[Boltzmann equation in PET-MAD, on a structure that the potential relaxed and DFT didn't] MgZn2As2 (P42/nmc), temperature: 300: mean frequency-normalised phonon linewidth at room temperature from MLIP-based Boltzmann transport = 29.30 %
[PBEsol] ScW2C3 (P63/mmc), (0001) slab: electron work function = 2.86 eV
[r2SCAN+rVV10] Ca3GeTe4 (R3m): atomic volume = 31.5 Å^3/atom
[HSE06] wolframite-type magnesium molybdate: optical permittivity ε_opt = 4.17, lowest optical phonon frequency at Γ = 105 cm-1, highest Γ-point phonon frequency including LO–TO splitting = 954 cm-1
[r2SCAN] ordered Rb0.5K1.5MgSb (P4mm): smallest eigenvalue of the plasma frequency tensor = 0.89 eV, E_p,mid/E_p,max of the three principal plasma energies = 1, solar absorptivity of a planar surface = 73 %, light transmittance τ_v of a layer of thickness 200 nm under daylight illumination = 10 %, plasmonic quality factor −ε_1/ε_2 at 555 nm = 0.00, optical reflectivity at a wavelength of 555 nm = 16 %
[strained cells' levels (r2SCAN, without spin-orbit coupling)] Cu2SiTe3 (Cmc21), temperature: 900, bands: hse06, carriers: holes, doping: 19: hole deformation potential = 2.1 eV
[a Pourbaix diagram (r2SCAN, with tabulated energies of ions and oxides)] Mg2Zn (Pnnm), pH: 7: Pourbaix decomposition energy at pH 7 and 1.23 V = 5.64 eV per atom, fraction of non-O, non-H atoms dissolved or released as gas at pH 7 and 1.23 V = 100 %, volume ratio of oxygen-containing solid products to the parent phase at pH 7 and 1.23 V = 0.0
[r2SCAN] CsVSe2 (P-1): heat of formation = -1.21 eV per atom